First-principles data

GLLB-SC gives Tl9Sb2AsS9 [P3m1] (+1% biaxial strain in the (11-20) plane) a calculated min. direct gap of 2.943 eV.
HSE06@PBE gives an atomically thin sheet of GeSb2S2Te2 (remark: doubtful: the step to a band edge, which was taken from another method's bands, may not hold here) a calculated min. direct gap of 0.425 eV.
DFT-PBE predicts that ZrSi6C7 [R3m] has a calculated min. direct gap of 1.008 eV.
Experiment gives Al0.5In0.5N (alloy, wurtzite, P63mc) an optical gap of 2.56 eV (film, sputtered on sapphire, degenerate n-type 10^20-10^21 cm-3, Burstein-Moss shifted). GLLB-SC gives AlInN2 [P3m1] (+1.5% uniaxial strain along [1-100]) a calculated min. direct gap of 2.027 eV.
rev-vdW-DF2 gives H2Mg2SiO5 [Imm2] (+2% biaxial strain in the (001) plane, other dimensions held) a calculated min. direct gap of 4.440 eV.
HSE03 gives Pb4SSeTe2 [P2/m] (+3.6% shear strain between [100] and [010]) a calculated min. direct gap of 0.755 eV.
WC gives TiSnPb2O6 [Amm2] (-0.5% biaxial strain in the (001) plane) a calculated min. direct gap of 2.018 eV.
DFT-HSE06 predicts that SnF2Br2 [Cmmm] has a calculated min. direct gap of 2.471 eV.
DFT-PBEsol gives an atomically thin sheet of Pb2SSe (-2% uniaxial strain in its plane, at right angles to a shortest lattice vector) (remark: doubtful) a calculated min. direct gap of 1.170 eV.
HSE06@PBE gives Ge2SeTe [Pmn21] (+1.12% shear strain between [001] and [010]) a calculated min. direct gap of 0.975 eV.
DFT-PBEsol gives AlSc3N4 [P4/mmm] (remark: doubtful: the gap is so narrow that the bands may be crossed or inverted) a calculated min. direct gap of 0.016 eV.
DFT-HSE06 predicts that BiAuNF [P3m1] has a calculated min. direct gap of 1.458 eV.
HSE06@PBE gives a sheet of Mo2S3Se (-0.5% biaxial strain in its plane) a calculated min. direct gap of 2.290 eV.
HSE06@PBE predicts that NbTaLi2O6 [R3] has a calculated min. direct gap of 6.016 eV.
DFT-HSE06 gives an atomically thin sheet of PtSnS4 a calculated min. direct gap of 2.696 eV.
PBE0@PBE gives BiLiCs2Br6 [Fm-3m] (-0.5% uniaxial strain along [111]) a calculated min. direct gap of 4.819 eV.
PBE0 predicts that SnZnSeTe [P-6m2] has a calculated min. direct gap of 1.524 eV.
DFT (LDA) predicts that GeSi2O6 [C2] (-1.2% uniaxial strain along [001]) has a calculated min. direct gap of 5.358 eV.
DFT-HSE06 predicts that GaInTe2 [I222] (remark: doubtful: the step to a band edge, which was taken from another method's bands, may not hold here) has a calculated min. direct gap of 0.509 eV.
r²SCAN+rVV10 predicts that Cd3S2Se [P3m1] (-0.75% biaxial strain in the (0001) plane) has a calculated min. direct gap of 1.027 eV.
Measurements on unstrained MoWSe4 (alloy, P63/mmc) find a smallest direct gap of 1.56 eV (optical absorption at room temperature). PBE+D3(BJ) gives MoWSe4 [Pmmn] (-1.5% uniaxial strain along [001]) a calculated min. direct gap of 1.033 eV.
MS2 predicts that BAl2PAs2 [Imm2] has a calculated min. direct gap of 1.098 eV.
GW (G0W0@PBE) predicts that LiC [Immm] (+2% biaxial strain in the (010) plane) has a calculated min. direct gap of 5.574 eV.
PBE0@PBE predicts that Bi5Sb3Te12 [Pm] has a calculated min. direct gap of 1.726 eV.
GLLB-SC gives GaAlN2 [P3m1] a calculated min. direct gap of 4.435 eV.
DFT-HSE06 gives ZrTi3O8 [Pm] (+2% uniaxial strain along [100]) a calculated min. direct gap of 4.691 eV.
DFT-PBE gives AlGa5PAs5 [Pm] a calculated min. direct gap of 0.547 eV.
GLLB-SC gives CO2 [Ima2] a calculated min. direct gap of 10.93 eV.
GW (G0W0@PBE) predicts that InBaAs [P3m1] has a calculated min. direct gap of 1.236 eV.
In experiments on TlBiS2 (R-3m) at ambient pressure, the band gap is 0.4 eV. DFT-PBE predicts that TlBiS2 [R-3m] (at 1.5 GPa) has a calculated min. direct gap of 0.325 eV.
WC predicts that Hf2MgO5 [Cmcm] has a calculated min. direct gap of 4.788 eV.
DFT-r2SCAN gives V3Sc3N8 [P-6] a calculated min. direct gap of 1.331 eV.